Simulation summary

MoSi2 (Pnma); MS0; cell volume per atom 14.1 Å3/atom [measured: MoSi2 (I4/mmm): volume = 13.42 Å³/atom (diffraction)]
ReSnTeS2Se (Cm); r2SCAN; cell volume per atom 24.8 Å3/atom